First-principles data

With LDA, we obtain for the (11-20) surface of AgInSe2 [P3m1] (4.3 Å film) an ionisation energy of 5.8 eV.
With r²SCAN+D3(BJ), we obtain for the (010) surface of M'-YTaO4 [P2/c] (5.5 Å film) an ionisation energy of 8.0 eV.
Calculations on a sheet of arsenic triselenide [R-3m, no. 166] (1 monolayer) with PBE+D3(BJ) yield an ionisation energy of 5.3 eV.
Calculations on a sheet of ordered In0.5Ga0.5S with PBEsol (remark: doubtful) yield an ionisation energy of 6.6 eV.
With PBE+D3(BJ), we obtain for a sheet of antimony trisulfide [C2/m, no. 12] (3-layer) an ionisation energy of 5.8 eV.
With HSE06+D3(BJ), we obtain for the (11-20) surface of Al2GaP2As [P3m1] (7.9 Å film) an ionisation energy of 5.9 eV.
Calculations on a (11-20)-oriented surface of Mg1 Sb2 Zr1 [R-3m, no. 166] (4.0 Å slab) with PBE yield an ionisation energy of 4.9 eV.
Calculations on a (100)-oriented surface of ordered Mg0.2Zn0.8O [C2/m, no. 12] (13.0 Å slab) with HSEsol yield an ionisation energy of 5.6 eV.
Calculations on a sheet of 3R-MoS2 [R3m] (2 layers) with revPBE (remark: doubtful) yield an ionisation energy of 5.4 eV. In experiments on MoS2 (2H monolayer, P63/mmc), the ionisation energy is 6.02 eV (monolayer, UPS).
With r²SCAN+rVV10, we obtain for a sheet of Bi3 Sb1 Te6 [Pm, no. 6] (1 monolayer) an ionisation energy of 5.4 eV.
Calculations on the (110) surface of GaAlP2 [I-42d] (3.9 Å film) with r²SCAN+D3(BJ) yield an ionisation energy of 6.1 eV.
Calculations on a (100)-oriented surface of ordered In0.4Al0.6As [Imm2, no. 44] (6.2 Å slab) with LDA yield an ionisation energy of 5.3 eV.
With LDA+U, we obtain for a sheet of ordered Zr0.5Ti0.5NCl [P2/m, no. 10] (1 monolayer) an ionisation energy of 7.0 eV.
Calculations on a (11-20)-oriented surface of wurtzite indium phosphide (8.4 Å slab) with r2SCAN yield an ionisation energy of 5.6 eV. In experiments on InP (F-43m), the ionisation energy is 5.75 eV.
Calculations on the (001) surface of rock-salt MgSe [Fm-3m] (8.2 Å film) with HSE06@PBE yield an ionisation energy of 5.9 eV.
With LDA, we obtain for the (101) surface of Zn2GeS4 [I-42m] (9.3 Å film) an ionisation energy of 6.4 eV.